Calculated properties

tetragonal Pd₂KSi₂ (#139) | PBEsol, at 300 K with vibrations | vibrationally corrected PBEsol equilibrium volume at 300 K 18.67 Å³/atom
Lu3Pd3SbAs2 (P-62m) | PBEsol, at 300 K with vibrations | vibrationally corrected PBEsol equilibrium volume at 300 K 18.96 Å³/atom
TaIr (P4/mmm) | PBEsol, at 300 K with vibrations | vibrationally corrected PBEsol equilibrium volume at 300 K 15.72 Å³/atom; vs measured: TaIr (Pmma): volume 15.47 Å³/atom (diffraction)